Calculated properties

MgAl2HfO6 (R3) | HSE06 | calculated electronic band gap 7.08 eV
SiC (Pnnm) | r2SCAN | calculated electronic band gap 1.17 eV; vs experiment: SiC (6H): band gap = 3.02 eV (below 5 K)
Ru-In-Pb compound Ru<sub>2</sub>In<sub>3</sub>Pb (Fmmm) | HSE03+SOC | calculated electronic band gap 0.00 eV
SrCaAl2O5 (Cm) | sX-LDA | calculated electronic band gap 4.61 eV
MoO<sub>2</sub> (molybdenum oxide) (Pa-3), shear strain of +3.6% between the [001] and [110] directions | HSE06 | calculated electronic band gap 0.00 eV
HgMgSe2 (R3m) | PBEsol | calculated electronic band gap 0.21 eV
MoO<sub>3</sub> (molybdenum oxide) (Cmcm) | r2SCAN | calculated electronic band gap 0.34 eV; vs experiment: MoO3 (orthorhombic alpha-MoO3, Pnma): band gap = 3.2 eV
C8H18N2Te4 (C2/m) | rVV10 | calculated electronic band gap 0.81 eV
C<sub>10</sub>H<sub>6</sub>Tl<sub>2</sub>F<sub>4</sub>N<sub>4</sub> (C2/m), under 2 GPa pressure | DD-r²SCANH | calculated electronic band gap 3.88 eV
Sc2C (P-3m1), at 8 GPa | HSE06 | calculated electronic band gap 0.00 eV
orthorhombic Bi<sub>2</sub>Se<sub>3</sub>, biaxial ε<sub>∥</sub> = +0.75%, (001) plane | M06-HF | calculated electronic band gap 5.93 eV; vs experiment: unstrained Bi2Se3 (tetradymite, R-3m): band gap = 0.27 eV (298 K)
Cs<sub>4</sub>AuI<sub>2</sub>Cl (P-1), in the Rb<sub>4</sub>AuI<sub>2</sub>Cl lattice | r2SCAN | calculated electronic band gap 3.70 eV
BaAgAlF<sub>6</sub> (barium silver aluminum fluoride) (P312), under 3 GPa pressure | HSEsol | calculated electronic band gap 4.95 eV
Zn-Ni compound ZnNi<sub>3</sub> (I4/mmm) | TM | calculated electronic band gap 0.00 eV
B<sub>2</sub>CSe (I-42d) | mBEEF | calculated electronic band gap 1.22 eV
Y<sub>2</sub>GaAlN<sub>4</sub> (yttrium gallium aluminum nitride) (C2/m), uniaxial strain ε = -0.5% along [010] | LDA | calculated electronic band gap 0.97 eV
Ag<sub>3</sub>Pd<sub>3</sub>InSb (silver palladium indium antimonide) (Imm2), biaxial ε<sub>∥</sub> = -1.2%, (010) plane | r2SCAN | calculated electronic band gap 0.00 eV
C<sub>26</sub>H<sub>12</sub>Cl<sub>4</sub>GaTe<sub>14</sub> (P2<sub>1</sub>/m) | HSE06+D3(BJ) | calculated electronic band gap 0.00 eV
Hf<sub>4</sub>ZrTiN<sub>4</sub>O<sub>6</sub> (Cm), under 2 GPa pressure | LDA | calculated electronic band gap 2.14 eV
K<sub>2</sub>Au<sub>2</sub>ZrTe<sub>4</sub> (potassium gold zirconium telluride) (C222) | LAK | calculated electronic band gap 0.75 eV
Rb<sub>3</sub>NbO<sub>4</sub> (rubidium niobium oxide) (I-42m), +4.5% biaxial strain in (100), no Poisson relaxation | HSE06 | calculated electronic band gap 4.39 eV
YScAlN<sub>3</sub> (yttrium scandium aluminum nitride) (Imm2) | HSE06 | calculated electronic band gap 1.60 eV
Ba-Au-Ag compound BaAuAg (C2/m), uniaxial strain ε = -0.75% along [100] | vdW-DF-C09 | calculated electronic band gap 0.00 eV
ZrSnSe<sub>4</sub> (zirconium tin selenide), 2D slab, -1% in-plane biaxial strain | r²SCAN+rVV10 | calculated electronic band gap 0.00 eV